At the GGA-PBEsol level, intermetallic Ta₂CoAl₃ (space group R3̄m, no. 166) shows a resistivity times mean free path, ρλ (along c) of 11.77 10⁻¹⁶ Ω m², a Poisson's ratio (Hill average) of 0.235, a longitudinal speed of sound in a polycrystal of 5.961 km/s, a transverse speed of sound in a polycrystal of 3.510 km/s and an elastic Debye temperature of 476.1 K.

According to PET-MAD-S 1.6 (machine-learned potential), Sr4AsBiO (space group I4mm) has an elastic constant C44 of 26.59 GPa, a Poisson's ratio (Hill average) of 0.203, a longitudinal speed of sound in a polycrystal of 3.889 km/s, a transverse speed of sound in a polycrystal of 2.375 km/s and an elastic Debye temperature of 251.6 K.

At the PET-OMat-S (machine-learned potential) level, Ga₄SnSb₂Te (space group I4̄2m, no. 121) (at 8 GPa) shows a volume of 26.6 Å³ per atom.

At the HSEsol level, intermetallic NbGa₃ (space group I4/mmm, no. 139) (+1.6% uniaxial strain along [001]) shows a calculated band gap of 0.00 eV.

At the HSE level, intermetallic YNi₂Ga (space group R3̄m, no. 166) shows a calculated band gap of 0.00 eV.

At the PET-OMAD-S (machine-learned potential) level, intermetallic LaPtIn₃ (space group I4mm, no. 107) (+1% biaxial strain in the (001) plane) (remark: doubtful: it relaxed to a cell whose proportions differ from the given one's by over 8%) shows an energy relative to the unstrained cell of 1.533 meV/atom and a mean in-plane stress, positive in tension of 0.987 GPa.

At the GGA-PBEsol level, HfSn₃O₈ (hafnium tin oxide) (space group I4̄2m, no. 121) (remark: doubtful: the cell and its end members may not have kept one structure) shows an energy of mixing from HfO2 and SnO2 in the P42/nmc structure of -9.846 meV/atom.

At the DFT-LDA level, MnNi3Ga2 (space group P-3m1) (+0.75% biaxial strain in the (0001) plane) shows a net moment of 0.65 μB per atom.

According to PET-MAD-S 1.6 (machine-learned potential), intermetallic V₂Al (space group Cmcm, no. 63) (+3% biaxial strain in the (010) plane) has a lowest optical phonon at the zone centre (negative if imaginary) of 139.5 cm⁻¹.

At the DFT-LDA level, TaBSe (space group R3̄m, no. 166) shows an energy of formation of -0.85 eV per atom.

According to r²SCAN, WMo3 (space group P4/nmm) (remark: doubtful) has a density of states within about 0.2 eV of the Fermi level of 0.468 states/eV per atom.

At the DFT-LDA level, 1T-TiS₂ (+1% uniaxial strain along [11-20]) (remark: without LO-TO splitting) shows a top optical phonon of 388 cm⁻¹.

At the MACE-MPA-0 (machine-learned potential) level, Ca₄SiGeO₈ (space group F222, no. 22) shows a volume of 14.1 Å³ per atom.

At the r2SCAN+SOC level, SrPdPt3Ag (space group R3m) shows a volume of 18.4 Å³ per atom.

At the DSH level, Mg₂C₃ (magnesium carbide) (space group Pnnm, no. 58) (-1.2% biaxial strain in the (001) plane) shows a calculated smallest direct gap of 4.248 eV.

According to LDA+U, kesterite-type Cu₂ZnSnS₄ (+1.2% biaxial strain in the (001) plane) has a calculated smallest direct gap of 0.421 eV.

At the r²SCAN level, CsI2 (space group C2/m) shows a static permittivity of 11.2.

At the DFT-LDA level, intermetallic TiPdAu (space group I4mm, no. 107) shows an energy of formation of -0.65 eV per atom.

According to GGA-PBEsol, intermetallic SrMnSn (space group P4/nmm, no. 129) (remark: not the ground state) has a volume of 26.5 Å³ per atom. In the lab, it shows a volume of 28.01 Å³/atom (diffraction).

At the optB88-vdW level, intermetallic RhIn₂ (space group I4/mcm, no. 140) shows a volume of 20.8 Å³ per atom.

According to r2SCAN+D3(BJ), Bi₆WO₁₂ (bismuth tungsten oxide) (space group R3̄, no. 148) has a volume of 15.2 Å³ per atom.

At the GAM level, chalcopyrite ZnSiN₂ shows a mean electronic relative permittivity of 4.849, a long-wavelength refractive index (mean over directions) of 2.202 and a birefringence (extraordinary less ordinary index) of -0.028. Experiment gives ZnSiN2 (Pna21) a refractive index of 2.18 (film, at 676.4 nm, in the basal plane, TM guided mode, assumed to be n_y).

At the PET-OMat-S (machine-learned potential) level, intermetallic LaCuZnGa₂ (space group I4̄m2, no. 119) shows a volume of 19.3 Å³ per atom.

According to PET-OMat-S (machine-learned potential), intermetallic Li₅AgCu₄ (space group Cmmm, no. 65) has a lowest optical phonon at the zone centre (negative if imaginary) of 60.30 cm⁻¹.

At the r²SCAN level, In4NAs2P (space group R3m) (remark: without LO-TO splitting) shows a top optical phonon of 496 cm⁻¹.

At the r²SCAN level, Pb₂SnMgSe₄ (lead tin magnesium selenide) (space group Pm, no. 6) shows a mean electron mass of 0.46 electron masses.

According to HSE, MgPb₃Sn₂Te₆ (magnesium lead tin telluride) (space group C2/m, no. 12) (at 8 GPa) has a calculated smallest direct gap of 0.594 eV.

According to r²SCAN, intermetallic Ta₂CuAl₅ (space group P4/mmm, no. 123) (on the lattice of Mo2CuAl5) has a mean distance to the nearest neighbour of 2.656 Å and a mean distance from the Ta site to its 12 nearest neighbours of 2.741 Å.

According to LC-ωPBE, antifluorite Li₂Te (space group Fm3̄m, no. 225) has a lowest optical phonon at the zone centre (negative if imaginary) of 267.6 cm⁻¹.

At the PET-OMat-S (machine-learned potential) level, intermetallic Sc₂MnNiAu₈ (space group I4/mmm, no. 139) shows a volume of 17.6 Å³ per atom.

According to GGA-PBEsol, intermetallic RuNi₂Al₃ (space group P4/mmm, no. 123) has a resistivity times mean free path, ρλ (in the basal plane) of 8.792 10⁻¹⁶ Ω m², a resistivity times mean free path, ρλ (along c) of 25.59 10⁻¹⁶ Ω m², a Poisson's ratio (Hill average) of 0.270, a longitudinal speed of sound in a polycrystal of 6.876 km/s, a transverse speed of sound in a polycrystal of 3.860 km/s and an elastic Debye temperature of 554.4 K.

At the GGA-PBEsol level, ordered GaP₀.₂Sb₀.₈ (space group Imm2, no. 44) shows a volume of 26.6 Å³ per atom.